Calculated properties

AlZr3Te (space group #63) by r2SCAN+SOC → volume per atom 24.5 Å3/atom
PtRhIr2Ca4N4 (space group #69) by GGA-PBEsol → volume per atom 16.2 Å3/atom
Au2Ag6P (space group Immm) by HSE → volume per atom 17.4 Å3/atom
NiAs-type VS, at 7.5 GPa by AM05 → volume per atom 12.2 Å3/atom; vs experiment: VS (P63/mmc) at ambient pressure: volume 14.21 Å³/atom (diffraction)
Pd9AuSn2 (space group P4/mmm) by r²SCAN → volume per atom 15.9 Å3/atom
CuCa4O5 (space group #87) by MACE-MPA-0 (machine-learned potential) → volume per atom 13.3 Å3/atom
Mo2WPt6Cu3 (space group Cmmm), +2% biaxial strain in the (001) plane by GGA-PBEsol → volume per atom 14.3 Å3/atom
Si2H2Cl4 (space group #14) by LDA → volume per atom 18.9 Å3/atom